DFT results

PET-MAD-S 1.6 (machine-learned potential) gives cubic perovskite lead metastannate a polycrystalline shear modulus in the Voigt-Reuss-Hill approximation of 88.46 GPa, a VRH-averaged elastic modulus E of 225.3 GPa, an elastic stiffness coefficient c11 of 299.8 GPa, an elastic stiffness coefficient c12 of 99.02 GPa and an elastic stiffness coefficient c44 of 81.28 GPa. PET-OMat-S (machine-learned potential) gives AlGa2P2Sb (P3m1, #156) (constrained to the Ga2AlAs2Sb lattice) a polycrystalline shear modulus in the Voigt-Reuss-Hill approximation of 33.99 GPa, a VRH-averaged elastic modulus E of 80.26 GPa, an elastic stiffness coefficient c11 of 88.36 GPa, an elastic stiffness coefficient c12 of 18.69 GPa, an elastic stiffness coefficient c13 of 15.42 GPa and an elastic stiffness coefficient c33 of 101.5 GPa. PBEsol gives TaNbP2 (Imm2) (remark: doubtful) a polycrystalline shear modulus in the Voigt-Reuss-Hill approximation of 110.1 GPa, a VRH-averaged elastic modulus E of 281.3 GPa, a Poisson's ratio (Voigt–Reuss–Hill average) of 0.278, a polycrystalline longitudinal sound velocity of 6.308 km s⁻¹, a speed of sound (shear waves, polycrystal) of 3.499 km s⁻¹ and an elastic-constant Debye temperature T_D of 465.4 K. LDA gives alpha-germanium a polycrystalline shear modulus in the Voigt-Reuss-Hill approximation of 47.84 GPa, a VRH-averaged elastic modulus E of 116.4 GPa, an elastic stiffness coefficient c11 of 115.0 GPa, an elastic stiffness coefficient c12 of 44.98 GPa, an elastic stiffness coefficient c44 of 58.99 GPa and a Poisson's ratio (Voigt–Reuss–Hill average) of 0.216. When it is measured, the shear modulus is 54.8 GPa, the Young's modulus is 133 GPa (polycrystal, 298 K), the C11 is 128.53 GPa (single crystal, 293 K, high purity), the C12 is 48 GPa (cubic, single crystal, 298 K), the C44 is 67.1 GPa (single crystal, 298 K) and the Poisson's ratio is 0.28. MACE-MPA-0 (machine-learned potential) gives InGaB2N4 (P2/m, #10) a polycrystalline shear modulus in the Voigt-Reuss-Hill approximation of 47.00 GPa, a VRH-averaged elastic modulus E of 126.0 GPa, a Poisson's ratio (Voigt–Reuss–Hill average) of 0.340, a polycrystalline longitudinal sound velocity of 6.456 km s⁻¹, a speed of sound (shear waves, polycrystal) of 3.177 km s⁻¹ and an elastic-constant Debye temperature T_D of 468.0 K. EAM (force field) gives face-centered cubic palladium a polycrystalline shear modulus in the Voigt-Reuss-Hill approximation of 49.39 GPa, a VRH-averaged elastic modulus E of 136.6 GPa, an elastic stiffness coefficient c11 of 232.8 GPa, an elastic stiffness coefficient c12 of 175.7 GPa and an elastic stiffness coefficient c44 of 71.31 GPa. As measured, it has a shear modulus of 43 GPa (polycrystal), a Young's modulus of 121 GPa, a C11 of 234.1 GPa, a C12 of 176.04 GPa (fcc, single crystal, 300 K, adiabatic) and a C44 of 71.2 GPa (0 K, adiabatic). PET-OMat-S (machine-learned potential) predicts that Co2RhRu (P4/mmm, #123) has a polycrystalline shear modulus in the Voigt-Reuss-Hill approximation of 120.6 GPa, a VRH-averaged elastic modulus E of 293.3 GPa, an elastic stiffness coefficient c11 of 268.2 GPa, an elastic stiffness coefficient c12 of 90.37 GPa, an elastic stiffness coefficient c13 of 139.6 GPa and an elastic stiffness coefficient c33 of 282.4 GPa. PET-OMat-S (machine-learned potential) predicts that HfSiO4 (Cmmm) has a polycrystalline shear modulus in the Voigt-Reuss-Hill approximation of 132.0 GPa and a VRH-averaged elastic modulus E of 334.7 GPa. When HfSiO4 (I41/amd) is measured, the Young's modulus is 297 GPa (powder, nanoindentation). GFN1-xTB (tight binding) predicts that Ge3C (P-4m2, #115) has a polycrystalline shear modulus in the Voigt-Reuss-Hill approximation of 46.73 GPa, a VRH-averaged elastic modulus E of 120.5 GPa, an elastic stiffness coefficient c11 of 163.9 GPa, an elastic stiffness coefficient c12 of 56.77 GPa, an elastic stiffness coefficient c13 of 66.73 GPa and an elastic stiffness coefficient c33 of 152.2 GPa. SevenNet-0 (machine-learned potential) gives Sb2Hf2O7 (Fd-3m) a polycrystalline shear modulus in the Voigt-Reuss-Hill approximation of 69.55 GPa, a VRH-averaged elastic modulus E of 182.3 GPa, an elastic stiffness coefficient c11 of 268.1 GPa, an elastic stiffness coefficient c12 of 106.4 GPa, an elastic stiffness coefficient c44 of 62.90 GPa and a Poisson's ratio (Voigt–Reuss–Hill average) of 0.310. PET-OMAD-S (machine-learned potential) gives ZrSn2SiGe4 (Cm, #8) (Cm-type order, 0% pairs of dissimilar atoms) a polycrystalline shear modulus in the Voigt-Reuss-Hill approximation of 20.02 GPa, a VRH-averaged elastic modulus E of 53.95 GPa, a highest Γ-point phonon frequency of the simulation cell of 519.0 cm^-1, a Poisson's ratio (Voigt–Reuss–Hill average) of 0.348, a polycrystalline longitudinal sound velocity of 3.961 km s⁻¹ and a speed of sound (shear waves, polycrystal) of 1.914 km s⁻¹. MACE-MPA-0 (machine-learned potential) gives Ti2La2O5S (P4/mmm, #123) a polycrystalline shear modulus in the Voigt-Reuss-Hill approximation of 37.64 GPa, a VRH-averaged elastic modulus E of 103.8 GPa, an elastic stiffness coefficient c11 of 289.8 GPa, an elastic stiffness coefficient c12 of 141.2 GPa, an elastic stiffness coefficient c13 of 79.17 GPa and an elastic stiffness coefficient c33 of 172.6 GPa. Stillinger-Weber (force field) gives HgZn3S2Se2 (Pmm2, #25) a polycrystalline shear modulus in the Voigt-Reuss-Hill approximation of 29.99 GPa and a VRH-averaged elastic modulus E of 79.51 GPa. PBEsol predicts that CdHgSe2 (P63mc, #186) has a polycrystalline shear modulus in the Voigt-Reuss-Hill approximation of 14.31 GPa, a VRH-averaged elastic modulus E of 39.29 GPa, an elastic stiffness coefficient c11 of 72.35 GPa, an elastic stiffness coefficient c12 of 45.41 GPa, an elastic stiffness coefficient c13 of 36.89 GPa and an elastic stiffness coefficient c33 of 81.80 GPa. PET-MAD-S 1.6 (machine-learned potential) gives NbSiC2 (R3m) a polycrystalline shear modulus in the Voigt-Reuss-Hill approximation of 96.29 GPa, a VRH-averaged elastic modulus E of 248.3 GPa, an elastic stiffness coefficient c11 of 347.5 GPa, an elastic stiffness coefficient c12 of 72.88 GPa, an elastic stiffness coefficient c13 of 138.9 GPa and an elastic stiffness coefficient c33 of 386.8 GPa. PBEsol predicts that WSeO6 (P4mm, #99) has a polycrystalline shear modulus in the Voigt-Reuss-Hill approximation of 67.34 GPa, a VRH-averaged elastic modulus E of 165.8 GPa, an elastic stiffness coefficient c11 of 320.9 GPa, an elastic stiffness coefficient c12 of 122.0 GPa, an elastic stiffness coefficient c13 of 71.47 GPa and an elastic stiffness coefficient c33 of 67.85 GPa. SevenNet-0+D3(BJ) (machine-learned potential) gives HfSn3S7Se (P3m1) a polycrystalline shear modulus in the Voigt-Reuss-Hill approximation of 18.55 GPa, a VRH-averaged elastic modulus E of 46.77 GPa, an elastic stiffness coefficient c11 of 112.3 GPa, an elastic stiffness coefficient c12 of 38.01 GPa, an elastic stiffness coefficient c13 of 12.94 GPa and an elastic stiffness coefficient c33 of 25.32 GPa. GFN1-xTB (tight binding) gives ReNb3S8 (R3m, #160) a polycrystalline shear modulus in the Voigt-Reuss-Hill approximation of 28.48 GPa, a VRH-averaged elastic modulus E of 75.02 GPa, an elastic stiffness coefficient c11 of 132.6 GPa, an elastic stiffness coefficient c12 of 39.63 GPa, an elastic stiffness coefficient c13 of 27.15 GPa and an elastic stiffness coefficient c33 of 163.7 GPa. PET-OMAD-S (machine-learned potential) gives PbSiGe2 (P3m1, #156) a polycrystalline shear modulus in the Voigt-Reuss-Hill approximation of 22.17 GPa, a VRH-averaged elastic modulus E of 58.49 GPa, an elastic stiffness coefficient c11 of 86.60 GPa, an elastic stiffness coefficient c12 of 37.20 GPa, an elastic stiffness coefficient c13 of 34.93 GPa and an elastic stiffness coefficient c33 of 98.80 GPa. PBEsol gives SrAl2TiO6 (P4/mmm) a polycrystalline shear modulus in the Voigt-Reuss-Hill approximation of 127.3 GPa, a VRH-averaged elastic modulus E of 314.5 GPa, an elastic stiffness coefficient c11 of 363.1 GPa, an elastic stiffness coefficient c12 of 141.7 GPa and an elastic stiffness coefficient c13 of 98.13 GPa. PBEsol gives BST50 (P4/mmm, #123) (constrained to the BaCaTi2O6 lattice) a polycrystalline shear modulus in the Voigt-Reuss-Hill approximation of 120.1 GPa, a VRH-averaged elastic modulus E of 299.7 GPa, an elastic stiffness coefficient c11 of 356.7 GPa, an elastic stiffness coefficient c12 of 120.2 GPa and an elastic stiffness coefficient c13 of 116.0 GPa. Stillinger-Weber (force field) gives Hg6Cd2S5Se3 (P3m1, #156) a polycrystalline shear modulus in the Voigt-Reuss-Hill approximation of 25.22 GPa, a VRH-averaged elastic modulus E of 66.54 GPa, an elastic stiffness coefficient c11 of 97.07 GPa, an elastic stiffness coefficient c12 of 45.28 GPa, an elastic stiffness coefficient c13 of 41.33 GPa and an elastic stiffness coefficient c33 of 101.6 GPa. PET-OMAD-S (machine-learned potential) gives InGaN2 (P4/nmm, #129) a polycrystalline shear modulus in the Voigt-Reuss-Hill approximation of 86.73 GPa, a VRH-averaged elastic modulus E of 224.0 GPa, an elastic stiffness coefficient c11 of 363.1 GPa, an elastic stiffness coefficient c12 of 54.30 GPa, an elastic stiffness coefficient c13 of 125.8 GPa and an elastic stiffness coefficient c33 of 274.4 GPa. rVV10 gives cubic SrHfO3 (Pm-3m) (at 4.5 GPa) a polycrystalline shear modulus in the Voigt-Reuss-Hill approximation of 103.6 GPa, a VRH-averaged elastic modulus E of 261.1 GPa, an elastic stiffness coefficient c11 of 378.7 GPa, an elastic stiffness coefficient c12 of 82.54 GPa and an elastic stiffness coefficient c44 of 81.29 GPa. Experiment gives SrHfO3 (Pnma) at ambient pressure a Young's modulus of 219.8 GPa (polycrystal). Experiment gives SrHfO3 (orthorhombic perovskite, Pnma) at ambient pressure a shear modulus of 87.9 GPa (ceramic, 298 K, 91% dense, ultrasonic pulse-echo). PET-OMat-S (machine-learned potential) predicts that Zr2HfCN2 (P-3m1, #164) has a polycrystalline shear modulus in the Voigt-Reuss-Hill approximation of 148.3 GPa, a VRH-averaged elastic modulus E of 365.9 GPa, an elastic stiffness coefficient c11 of 426.9 GPa, an elastic stiffness coefficient c12 of 128.4 GPa, an elastic stiffness coefficient c13 of 138.9 GPa and an elastic stiffness coefficient c33 of 393.5 GPa. PBE gives Cd2HgSTe2 (P3m1, #156) a polycrystalline shear modulus in the Voigt-Reuss-Hill approximation of 13.60 GPa, a VRH-averaged elastic modulus E of 36.55 GPa, an elastic stiffness coefficient c11 of 60.36 GPa, an elastic stiffness coefficient c12 of 29.49 GPa, an elastic stiffness coefficient c13 of 25.94 GPa and an elastic stiffness coefficient c33 of 67.20 GPa. MACE-MPA-0 (machine-learned potential) gives Ru2ZrBa3O9 (P4/mmm, #123) a polycrystalline shear modulus in the Voigt-Reuss-Hill approximation of 71.39 GPa, a VRH-averaged elastic modulus E of 185.8 GPa, an elastic stiffness coefficient c11 of 243.2 GPa, an elastic stiffness coefficient c12 of 103.7 GPa, an elastic stiffness coefficient c13 of 113.9 GPa and an elastic stiffness coefficient c33 of 257.1 GPa. MACE-MPA-0 (machine-learned potential) predicts that OsTaLi2S6 (R3, #146) has a polycrystalline shear modulus in the Voigt-Reuss-Hill approximation of 16.37 GPa, a VRH-averaged elastic modulus E of 44.36 GPa, an elastic stiffness coefficient c11 of 81.52 GPa, an elastic stiffness coefficient c12 of 32.90 GPa, an elastic stiffness coefficient c13 of 37.23 GPa and an elastic stiffness coefficient c33 of 81.50 GPa. MACE-MPA-0 (machine-learned potential) predicts that Ta3ZrSi4 (Cmc21, #36) has a polycrystalline shear modulus in the Voigt-Reuss-Hill approximation of 95.51 GPa, a VRH-averaged elastic modulus E of 243.3 GPa, a Poisson's ratio (Voigt–Reuss–Hill average) of 0.274, a polycrystalline longitudinal sound velocity of 5.575 km s⁻¹, a speed of sound (shear waves, polycrystal) of 3.113 km s⁻¹ and an elastic-constant Debye temperature T_D of 411.9 K. MACE-MPA-0 (machine-learned potential) gives rock-salt InN (Fm-3m) a polycrystalline shear modulus in the Voigt-Reuss-Hill approximation of 94.09 GPa, a VRH-averaged elastic modulus E of 238.5 GPa, an E − E_WZ of 223.9 meV atom⁻¹, a Poisson's ratio (Voigt–Reuss–Hill average) of 0.267, a polycrystalline longitudinal sound velocity of 5.985 km s⁻¹ and a speed of sound (shear waves, polycrystal) of 3.373 km s⁻¹. PET-OMat-S+D3(BJ) (machine-learned potential) gives AlGa2In3P6 (P3m1, #156) a polycrystalline shear modulus in the Voigt-Reuss-Hill approximation of 36.62 GPa, a VRH-averaged elastic modulus E of 93.91 GPa, an elastic stiffness coefficient c11 of 121.6 GPa, an elastic stiffness coefficient c12 of 49.96 GPa, an elastic stiffness coefficient c13 of 38.13 GPa and an elastic stiffness coefficient c33 of 152.3 GPa. MACE-MPA-0 (machine-learned potential) predicts that Th2InH4 (I4/mcm) has a polycrystalline shear modulus in the Voigt-Reuss-Hill approximation of 55.89 GPa, a VRH-averaged elastic modulus E of 141.4 GPa, an elastic stiffness coefficient c11 of 162.1 GPa, an elastic stiffness coefficient c12 of 62.68 GPa, an elastic stiffness coefficient c13 of 64.81 GPa and an elastic stiffness coefficient c33 of 198.8 GPa.